Calculated properties

crystal  symmetry  system  method  remark  result  measured
W2Ir3Ru3  #164  -  r2SCAN  -  volume per atom 14.2 Å3/atom  -
Cu4Ge2TeSSe4  #8  -3% isotropic strain within the (010) plane  EV93  -  calculated band gap 0.30 eV  -
fcc Ar  -  at p = 2 GPa  HSE06+D3  doubtful  directionally averaged hole effective mass (harmonic mean) 1.952 mₑ  -
infinite-layer GdNiO2  -  -  PBEsol+U  -  net spin moment 1.79 μB/atom  -
Ag6AsPS6  #146  at p = 1 GPa  r2SCAN  -  volume per atom 20.8 Å3/atom  -
wolframite-type NiMoO4  #13  ε_[010] = +1.6%, uniaxial  HSE06  -  largest atomic spin magnetic moment 1.734 μ_B; strain energy per atom 1.292 meV/atom; σ_uniaxial (tensile > 0) 2.603 GPa  unstrained NiMoO4 (C2/m): ordered moment = 1.62 μB (for Ni, 1.5 K, neutron powder diffraction)
LaTaO4  #61  +1.2% isotropic strain within the (001) plane  r2SCAN+SOC  -  volume per atom 14.0 Å3/atom  unstrained LaTaO4 (Pbca): volume = 13.66 Å³/atom (diffraction)
TaMo2W3Al2  C2  -1.5% biaxial strain in the (001) plane  PET-OMat-S (machine-learned potential)  -  strain energy per atom 10.76 meV/atom; average in-plane stress (tensile positive) -7.556 GPa  -
LaSm3N4  #221  ε_[110] = -1.2%, uniaxial  HISS  -  largest atomic spin magnetic moment 4.951 μ_B  -
α-TeO2  P41212  -  SCAN  -  lowest photon energy hν with α ≥ 10 μm⁻¹ 3.755 eV; 589 nm reflectivity 16.79 %; n(589 nm) 2.389; extinction coefficient at 589 nm 0.000; n(193 nm) 1.897; extinction coefficient at 193 nm 1.398  refractive index = 2.35
NpAu2Ge2  #139  -  PBEsol+SOC  not the ground state  mean density of states in a window of roughly ±0.2 eV centred on EF 1.542 states/eV per atom; largest atomic spin magnetic moment 3.502 μ_B; maximum absolute local orbital moment 3.835 μ_B  -
Co6NiSn2Si2  #156  -  mBEEF  -  calculated band gap 0.00 eV  -
ZnFe2CrO6  #146  -  MACE-MPA-0 (machine-learned potential)  -  volume per atom 10.5 Å3/atom  -
Sc4P3Bi  #221  -  SOGGA11  -  formation enthalpy -1.42 eV/atom  -
Sc3TeS2  P-3m1  -2.25% biaxial strain in the (0001) plane  TM  -  mean density of states in a window of roughly ±0.4 eV centred on EF 0.551 states/eV per atom  -
CaCuAs  #189  -  PBEsol  -  ΔE (vs. P63/mmc phase) 76.17 meV/atom  -
Hf9Ni11  #87  at p = 2 GPa  HSE06  -  mean density of states in a window of roughly ±0.4 eV centred on EF 0.425 states/eV per atom  -
ZnN6  #5  -  r2SCAN-L  -  calculated smallest direct gap 3.900 eV  -
C6H9AlF3NO  #14  -  vdW-DF-C09  -  calculated smallest direct gap 3.449 eV  -
Li2HPS4  #1  ε_[100] = -2%, uniaxial  r2SCANh  -  calculated smallest direct gap 3.675 eV  -
C14H20MnN2S10  #2  -  optB88-vdW  -  formation enthalpy -0.07 eV/atom  -
LiYbAg2Sb2  P-3m1  +3% biaxial strain in the (0001) plane  r2SCAN  -  lattice parameter a 4.727 Å; lattice parameter c 7.120 Å; theoretical density 7.704 g cm⁻³; mean distance to the closest neighbouring atom 2.915 Å; shortest Li nearest-neighbour distance 2.946 Å; maximum first-shell bond length around lithium 2.946 Å  -
C10H10Br2N2Pd  #12  -  LDA  doubtful: it includes the strain energy of another functional's geometry  formation enthalpy -0.14 eV/atom  -
CrAsSe  Pca21  spins up-down-up-down  r2SCAN  -  largest atomic spin magnetic moment 3.118 μ_B; total energy with respect to the solution started from parallel spins 108.0 meV per Cr atom  -
K2NiF4-type Ba2SnO4  -  ε_[110] = -1%, uniaxial  r2SCAN  -  electron band mass 0.39 mₑ  -
W2Ru5Al  Amm2  on the lattice of W2Ru5Co  r2SCAN  -  mean distance to the closest neighbouring atom 2.617 Å; ⟨d⟩ from the Al site to its 12 NNs 2.676 Å  -
CeCoGeH  #129  -1.6% isotropic strain within the (110) plane  r2SCAN  -  strain perpendicular to the (110) plane 0.923 %  -
SrGe5Te6  #12  -  PET-OMat-S (machine-learned potential)  without LO-TO splitting  highest phonon wavenumber at q = 0 (without LO–TO splitting) 156 cm^-1  -
Ba3As2Si2  #71  -  PBEsol  -  volume per atom 29.0 Å3/atom  -
Hf3Ta4TiSi4  Amm2  +2% biaxial strain in the (001) plane  MACE-MPA-0 (machine-learned potential)  -  strain energy per atom 12.89 meV/atom; average in-plane stress (tensile positive) 5.899 GPa  -
SrNbNO2  Ima2  at 5 GPa  PBEsol  -  volume per atom 12.8 Å3/atom  -
TaGeW2Si2  #38  at p = 5 GPa  PET-OMat-S (machine-learned potential)  -  volume per atom 14.9 Å3/atom  -